First-principles data

Crystal  Symmetry  System  measured  Method  Remark  Result
Y4CuAg3Sn2  Cm  -  -  r2SCAN meta-GGA  -  DOS within ~0.4 eV of EF 0.628 states/eV per atom; ω_max(Γ) of the simulation cell 185.1 1/cm
Na2TlPS4  I-42m  -  -  r2SCAN meta-GGA  -  CBM effective mass 1.33 m_e
LiGa2Ge  P4/mmm  -  -  MS-B86bl  -  formation energy -0.16 eV/atom
RbAgI2O6  Pm  -  -  GGA-PBEsol  -  calculated band gap Eg 2.11 eV
ZrV5Sn2  P-4m2  -  -  HSE06 hybrid DFT  -  DOS within ~0.2 eV of EF 0.711 states/eV per atom
MnFeB2  Amm2  -  MnFeB2 (alloy, Pnma): saturation moment per atom 0.6816 μB (magnetometry)  r2SCAN meta-GGA  -  magnetic moment per atom 1.11 μ_B/atom
Hf2InB2  Cmmm  -  -  r2SCAN meta-GGA  -  calculated band gap Eg 0.00 eV
BaLaPd2  P4/mmm  -  -  WC  -  formation energy -0.68 eV/atom
CdHg2Mg2Te5  R3m  -  -  PET-OMAD-S (machine-learned potential)  without LO-TO splitting  ω_max(Γ) 260 1/cm
W3Ta2Mo7  Immm  -  -  EAM (force field)  -  bulk modulus K 269 GPa
In2GaPSb2  P3m1  -  -  GGA-PBEsol  -  C44 23.34 GPa; VRH Poisson's ratio 0.285; hardness (Vickers, empirical estimate) 3.893 GPa; vL (polycrystal) 3.984 km/s; vt (polycrystal) 2.185 km/s; Debye temperature from elastic constants 234.9 K
InPO2  R-3m  -  -  HSE06 hybrid DFT  -  DOS within ~0.2 eV of EF 0.139 states/eV per atom; modulus of rigidity (Hill average) 58.92 GPa; Hill-averaged Young's modulus 155.3 GPa; C11 196.0 GPa; C12 94.00 GPa; C13 98.56 GPa
FeRh4Ge3  P4/mmm  constrained to the FeCo4Ge3 lattice  -  GGA-PBEsol  -  magnetic moment per atom 0.42 μ_B/atom
Ge7C  Pmm2  -  -  HSE06 hybrid DFT  without LO-TO splitting  ω_max(Γ) 615 1/cm
HfTiRuPtSb2  Cc  under uniaxial strain of +2.4% in the [010] direction  -  r2SCAN+rVV10  -  E_strained − E_unstrained 6.385 meV atom⁻¹; longitudinal stress in uniaxial tension (+) or compression (−) 4.301 GPa
Nb2Si  P63/mmc  constrained to the Hf2Si lattice  -  GGA-PBEsol  -  DOS within ~0.2 eV of EF 0.931 states/eV per atom; ħω_p (directional average) 4.463 eV; intraband plasma frequency ωp (E ∥ ab) 4.497 eV; c-axis Drude plasma frequency 4.394 eV; ρ × λ (directional average) 10.20 10⁻¹⁶ Ω m²; in-plane ρλ product 9.181 10⁻¹⁶ Ω m²